{"formula": "Zn5S4Se", "sg": "R3m", "xc": "PBEsol+U", "calculated smallest direct gap [eV]": 1.896}
{"formula": "Hg₂AgBSe₂S₂", "sg": "Pmn2₁", "xc": "WC", "calculated smallest direct gap [eV]": 0.311}
{"formula": "SnMg₂GeN₄", "sg": "Pmn2₁", "xc": "HSE12s", "calculated smallest direct gap [eV]": 2.928}
{"formula": "SiSn", "sg": "P-6m2", "xc": "B1WC", "calculated smallest direct gap [eV]": 0.839}
{"formula": "SrKP", "sg": "R3̄m", "xc": "HSE06", "calculated smallest direct gap [eV]": 1.425}
{"formula": "CaSrRa₂Br₈", "sg": "C2/m", "case": "+1% uniaxial strain along [010]", "xc": "r²SCAN", "calculated smallest direct gap [eV]": 4.806}
{"formula": "HfTiO4", "sg": "I41md", "xc": "HSE06", "calculated smallest direct gap [eV]": 4.161}
{"formula": "Al3P2As", "sg": "Imm2", "case": "at 1 GPa", "xc": "rSCAN", "calculated smallest direct gap [eV]": 1.899}
{"formula": "AlGaO₃", "sg": "R3̄", "expt.": "AlGaO3 (alloy, R-3c): band gap = 6.45 eV (film, XPS energy-loss onset)", "xc": "HSE06", "calculated smallest direct gap [eV]": 6.144}
{"formula": "open-framework Si (Si24)", "case": "+2.25% shear strain between [010] and [001]", "expt.": "unstrained Si (Cmcm): smallest direct gap = 1.51 eV (single crystal, optical absorption)", "xc": "PBEsol", "calculated smallest direct gap [eV]": 0.485}
{"formula": "ZrS₃", "sg": "P2₁/m", "expt.": "smallest direct gap = 2.57 eV (ZrSe3 type, single crystal, E perpendicular to b, optical absorption)", "xc": "TASK", "calculated smallest direct gap [eV]": 1.943}
{"formula": "GaZn₂AgTe₄", "sg": "I4̄2m", "xc": "PBEsol", "calculated smallest direct gap [eV]": 0.727}
{"formula": "B₃P₂Sb", "sg": "P3m1", "case": "-0.75% biaxial strain in the (0001) plane", "xc": "sX-LDA", "calculated smallest direct gap [eV]": 1.985}
{"formula": "GeS", "sg": "Cmcm", "expt.": "GeS (Pnma): smallest direct gap = 1.7 eV (single crystal, 20 K, photoreflectance)", "xc": "HSE06", "calculated smallest direct gap [eV]": 0.724}
{"formula": "AlInP₂", "sg": "P4̄m2", "case": "+3% biaxial strain in the (001) plane, other dimensions held", "expt.": "Al0.5In0.5P (alloy, F-43m): smallest direct gap = 2.69 eV (film, 5 K)", "xc": "GW (G₀W₀@r²SCAN)", "calculated smallest direct gap [eV]": 2.315}
{"formula": "CuNaS", "sg": "P6̄m2", "xc": "SG4", "calculated smallest direct gap [eV]": 0.281}
{"formula": "Rb2SCl4IBr", "sg": "I4mm", "xc": "Hartree-Fock", "calculated smallest direct gap [eV]": 7.312}
{"formula": "ZnMgSe₂", "sg": "R3m", "case": "-1.2% biaxial strain in the (0001) plane", "xc": "evGW0@r²SCAN", "calculated smallest direct gap [eV]": 3.390}
{"formula": "CsRbNa2S2", "sg": "P4mm", "xc": "SOGGA11", "calculated smallest direct gap [eV]": 2.369}
{"formula": "SnSiGe₂", "sg": "R3m", "case": "-1.5% biaxial strain in the (0001) plane", "xc": "HSE06", "remark": "doubtful", "calculated smallest direct gap [eV]": 0.348}
{"formula": "K4ZnSb2", "sg": "R-3m", "case": "+2% biaxial strain in the (10-10) plane, other dimensions held", "xc": "HSE06", "calculated smallest direct gap [eV]": 1.375, "energy relative to the unstrained cell [meV/atom]": 3.597, "mean in-plane stress, positive in tension [GPa]": 0.626}
{"formula": "CuBiO₂", "sg": "P6₃/mmc", "case": "on the lattice of YCuO2", "xc": "r²SCAN", "calculated smallest direct gap [eV]": 1.736}
{"formula": "SnSe", "sg": "P3m1", "expt.": "SnSe (orthorhombic, Pnma): smallest direct gap = 1.2 eV (300 K)", "xc": "HSE06", "remark": "doubtful", "calculated smallest direct gap [eV]": 1.646}
{"formula": "LiSb₃O₄Cl₂", "sg": "Amm2", "case": "+1% biaxial strain in the (100) plane", "xc": "PBEsol", "calculated smallest direct gap [eV]": 2.477}
{"formula": "BiSbO₄", "sg": "Cm", "xc": "r²SCAN-L", "calculated smallest direct gap [eV]": 3.111}
{"formula": "BaCdS2", "sg": "R-3m", "xc": "RS-DDH", "calculated smallest direct gap [eV]": 4.338}
{"formula": "GaN", "sg": "R3m", "expt.": "GaN (wurtzite, P63mc): band gap = 3.3 eV", "xc": "PBE0+SOC", "calculated smallest direct gap [eV]": 3.765}
{"formula": "CTe2", "sg": "Pa-3", "case": "at 1.5 GPa", "xc": "r²SCAN+D3(BJ)", "calculated smallest direct gap [eV]": 1.215}
{"formula": "BSe", "sg": "R3̄m", "case": "on the lattice of BS", "xc": "HSE06+D3(BJ)", "calculated smallest direct gap [eV]": 4.439}
{"formula": "M-type TaYO₄", "case": "at 1.5 GPa", "expt.": "TaYO4 (C2/c) at ambient pressure: optical gap = 5.0 eV (single crystal, absorption edge from Tauc plots of polarized transmittance)", "xc": "DSH", "calculated smallest direct gap [eV]": 7.030}
{"formula": "RhMgKCl₆", "sg": "P312", "case": "on the lattice of RbMgRhCl6", "xc": "GW (G₀W₀@HSE06)", "calculated smallest direct gap [eV]": 5.098}
{"formula": "Y₂TlCsSe₄", "sg": "P6̄m2", "xc": "r²SCAN", "calculated smallest direct gap [eV]": 2.726}